First-principles data

Calculations on rhombohedral LaInTe₂ (space group R3m) with PBEsol yield a theoretical band-gap energy of 0.30 eV.
With HISS, we obtain for tetragonal TiVN (space group P4/mmm) (on the lattice of TiTaN) a theoretical band-gap energy of 0.00 eV.
With LDA, we obtain for tetragonal Y₆Cu₂AlIn₃ (space group I4mm) a theoretical band-gap energy of 0.00 eV.
Calculations on cubic LaAlCl₆ (space group Fm3̄m) with EV93 yield a theoretical band-gap energy of 3.58 eV.
Calculations on LiGaS2 (space group I-42d) with GW (G0W0@r²SCAN) yield a theoretical band-gap energy of 4.88 eV. Experimentally, LiGaS2 (Pna21) has an optical gap of 4.02 eV (at 80 K, from a Tauc plot of absorption, on a single crystal).
Calculations on tetragonal TiHfCN (space group P4mm) with HSEsol+SOC yield a theoretical band-gap energy of 0.00 eV.
Calculations on Sn3S2Se4 (space group P3m1) (-0.5% uniaxial strain along [0001]) with rVV10 yield a theoretical band-gap energy of 0.37 eV.
With PBEsol, we obtain for tetragonal Co₅NiAl₂ (space group I4/mmm) a theoretical band-gap energy of 0.00 eV.
With HSE12s, we obtain for orthorhombic ScGa₂AlN₄ (space group Pmm2) a theoretical band-gap energy of 3.91 eV.
With optB86b-vdW, we obtain for monoclinic GaSe (gallium selenide) (space group C2/m) a theoretical band-gap energy of 0.53 eV. When GaSe (ε) is measured, the band gap is 2.0 eV (298 K, direct).
With HISS+SOC, we obtain for monoclinic SrPbMgO₂ICl (space group Cm) a theoretical band-gap energy of 3.70 eV.
With HSE06, we obtain for rhombohedral Pb₂O₃ (lead sesquioxide) (space group R3̄) a theoretical band-gap energy of 2.01 eV.
With vdW-DF-cx, we obtain for orthorhombic ZrPbO₄ (space group Cmmm) (on the lattice of ZrSnO4) a theoretical band-gap energy of 1.01 eV.
With HSE06, we obtain for KNaGa2Si2 (space group P4mm) a theoretical band-gap energy of 0.00 eV.
With HSE06, we obtain for InGaAl2P2Sb2 (space group Pm) a theoretical band-gap energy of 0.83 eV.
With r²SCAN+SOC, we obtain for tetragonal TaCoAl₅ (space group P4/mmm) a theoretical band-gap energy of 0.00 eV.
Calculations on orthorhombic SiSSe (space group Cmmm) (at 2 GPa) with r²SCAN+D3(BJ) yield a theoretical band-gap energy of 2.46 eV.
With HSE06, we obtain for tetragonal ScGaN₂ (space group P4/nmm) a theoretical band-gap energy of 1.48 eV.
With PBEsol, we obtain for La2Zr2O5Te2 (space group I4/mmm) (at 12 GPa) a theoretical band-gap energy of 0.35 eV.
With HISS, we obtain for orthorhombic TiCoCuAl (space group Pmmm) a theoretical band-gap energy of 0.00 eV.
Calculations on monoclinic Ag₃AlGa₂O₆ (space group C2/m) (+1% uniaxial strain along [001]) with HSE06 yield a theoretical band-gap energy of 2.32 eV.
Calculations on hexagonal BaZrSe₂ (space group P6₃/mmc) with MS1 yield a theoretical band-gap energy of 0.00 eV.
With r²SCAN+D3(BJ), we obtain for rhombohedral KNbSe₃ (space group R3̄) a theoretical band-gap energy of 1.20 eV.
Calculations on cubic La₆Al₂O (space group Fm3̄m) (+1.5% uniaxial strain along [110]) with HSE06 yield a theoretical band-gap energy of 0.00 eV.